Simulation summary

Task: estimate the r²SCAN result for In2GaAs3 in Immm.
Answer: a 3.925 Å, unit-cell parameter b 5.595 Å, unit-cell parameter c 11.84 Å, mass density 6.694 g cm⁻³ and average nearest-neighbour interatomic distance 2.746 Å

Task: estimate the GFN1-xTB (tight binding) result for In1 N1 in R3m, No. 160.
Answer: atomic volume 17 Å³/atom
In the lab, In1 N1 (P63mc) shows a volume of 15.39 Å³/atom (diffraction).

Q: What does GGA-PBEsol give for Cu2 Sb4 Sr3 Zn2 in P-3m1, No. 164?
A: The softest optical mode frequency at q = 0 (negative if unstable) is 22.19 1/cm.

Q: What does HSEsol give for Mo1 Ti2 V3 in R-3m, No. 166?
A: The atomic volume is 15 Å³/atom.